DFT results

When RbCsClI in P4mm (-1.2% isotropic strain within the (001) plane) is calculated with GW (G0W0@LDA), the computed Eg^dir is 6.352 eV. Experimentally, CsGeI3 (R3m) has a band gap of 1.6 eV. We ran LDA (VWN) on cubic cesium germanium iodide in Pm-3m and found that its computed Eg^dir is 0.555 eV. We ran HSE06@PBE on InAlO3 in R3c and found that its computed Eg^dir is 4.084 eV. We ran PBE0@PBE on Ge3C5 in Cm (at 1.5 GPa) (remark: doubtful: the step to a band edge, which was taken from another method's bands, may not hold here) and found that its computed Eg^dir is 1.437 eV. When ScGe2SbTe5 in P3m1 (+2.4% isotropic strain within the (0001) plane) is calculated with GW (G0W0@PBE), the computed Eg^dir is 0.558 eV. When a two-dimensional (2D) nanosheet of Hf2N2FBr is calculated with HSE06@PBE, the computed Eg^dir is 3.716 eV. We ran HSE06@PBE on the sodium silver chloride NaAgCl2 in P4/mmm and found that its computed Eg^dir is 4.805 eV. In the lab, AlAs (F-43m) shows a smallest direct gap of 3.0 eV (300 K). We ran GW (G0W0@PBE) on WZ aluminum arsenide and found that its computed Eg^dir is 2.567 eV.